First-principles data

Compound; Space group; System; Method; Remark; Result; measured
SnCd2SiN4; Pc; -; DFT-PBE; -; hole effective mass (harmonic mean over directions) 0.433 m_e; -
TaCsS3; P63mc; -; DFT (r2SCAN); -; "crystallographic density Dx 4.734 g/cm³; mean nearest-neighbour distance 2.593 Å; lattice parameter along the a axis 7.416 Å; unit cell dimension c 6.040 Å; mean S-site bond distance (CN = 2) 2.491 Å"; -
Zr4Se4TeS3; -; sheet; DFT-PBE; -; formation energy per atom -1.42 eV atom⁻¹; -
6H-carborundum; -; +0.5% strain applied along the [11-20] axis; WC; -; hole effective mass (harmonic mean over directions) 0.629 m_e; unstrained SiC (6H, P63mc): hole mass = 1 m_e (single overall value)
PbCdSe2; P3m1; in the unit cell of CdHgSe2; DFT-PBE; doubtful: so small a gap may close between the k-points; computed band gap Eg 0.03 eV; -
Pd2Pt2Co3; I4/mmm; in the unit cell of Co3Pt2Ni2; DFT-PBE; -; "D(E) averaged from about 0.2 eV below to about 0.2 eV above EF 1.140 states/eV per atom; near-EF spin polarization -35.76 %; highest spin moment of any atom 1.773 μB"; -
Cu2CoSnSe4; Fmm2; at 1.5 GPa; DFT-PBEsol; -; total magnetic moment per atom 0.00 μB per atom; -
MgZnW2O8; P2; +1.2% uniaxial strain along [001]; DFT-PBEsol; -; "d_max from Zn to its first coordination shell 2.179 Å; mean transverse strain ε_trans -0.376 %"; -
D022 TiAl3; I4/mmm; -; SevenNet-0 (machine-learned potential); -; softest optical mode frequency at q = 0 (negative if unstable) 140.0 1/cm; -
BiAlCa4; P4mm; -; DFT-PBE; -; D(E) averaged from about 0.2 eV below to about 0.2 eV above EF 0.727 states/eV per atom; -
SnPbCs2I6; P4/m; at p = 6 GPa; DFT (LDA); -; relative change in volume ΔV/V0 -17.00 %; -
CaYScTe2Se2; P2/m; -; revPBE; -; computed band gap Eg 0.60 eV; -
Cd3S2Se; P3m1; -; MACE-MPA-0 (machine-learned potential); -; V/N 27.6 Å3/atom; -
cubic SrSnO3; Pm-3m; -; DFT (LDA); doubtful: it includes the strain energy of another functional's geometry; ΔE relative to Pnma 52.85 meV per atom; -
MoP; P-6m2; -3% uniaxial strain along [11-20]; MACE-MPA-0 (machine-learned potential); -; softest optical mode frequency at q = 0 (negative if unstable) 207.1 1/cm; -
antiperovskite Ca3SbN; -; -1% strain applied along the [110] axis; DFT-PBEsol; -; softest optical mode frequency at q = 0 (negative if unstable) 106.3 1/cm; -
Re2S3Se; P3m1; at p = 1.5 GPa; r2SCAN+D3(BJ); -; V/N 17.8 Å3/atom; -
AlBNP; P3m1; -; DFT-PBE; doubtful; static dielectric constant κ 10.3; -
Ti3ZrO8; Cm; biaxially strained by -3% in the (100) plane; DFT-PBE; -; effective mass of electrons 1.75 m_e; -
GeSi3C3Sn; Pm; -; DFT-PBEsol; -; formation energy per atom 0.44 eV atom⁻¹; -
HgZnSTe; Pmm2; +4.5% shear, axes [100] and [001]; DFT-PBEsol; without LO-TO splitting; highest Γ-point phonon frequency 244 1/cm; -
LiMgAlF6; P312; -; HSE06@PBE; -; computed minimum direct band gap 10.12 eV; -
Sr2BiAsO6; I4/m; -4.5% biaxial strain in the (001) plane, other dimensions held; HSE06@PBE; -; computed band gap Eg 3.00 eV; -
Cd2Zn3S3Se2; R3m; +3% uniaxial strain along [0001]; DFT (r2SCAN); -; "E_strained − E_unstrained 5.995 meV per atom; uniaxial normal stress (compression negative) 2.907 GPa"; -
barium hexafluorostannate (BaSnF6); R-3; -; DFT-PBE; doubtful; hole effective mass (harmonic mean over directions) 4.098 m_e; -
PbHg2P2; P-4m2; -; DFT-PBE; without LO-TO splitting; highest Γ-point phonon frequency 183 1/cm; -
anatase TiO2; I41/amd; -; DFT (r2SCAN); without LO-TO splitting; highest Γ-point phonon frequency 630 1/cm; highest zone-centre phonon = 639 cm⁻¹ (anatase, powder, Raman)
ZnSn2CuO4; I4mm; -; PBE+D3(BJ); -; V/N 16.2 Å3/atom; -
Ga2Al7P3As6; Cm; under uniaxial strain of -4.5% in the [100] direction, other dimensions fixed; GLLB-SC; -; computed minimum direct band gap 2.430 eV; -
lanthanum aluminium oxide (LaAlO3); I4/mcm; +3% strain applied along the [001] axis; DFT-PBE; -; softest optical mode frequency at q = 0 (negative if unstable) 27.24 1/cm; -
Zn3CdMg2O6; Cm; -; DFT (r2SCAN); doubtful; hole effective mass (harmonic mean over directions) 0.929 m_e; -
InTlHg4Sr2; R-3m; -; WC; -; D(E) averaged from about 0.2 eV below to about 0.2 eV above EF 0.482 states/eV per atom; -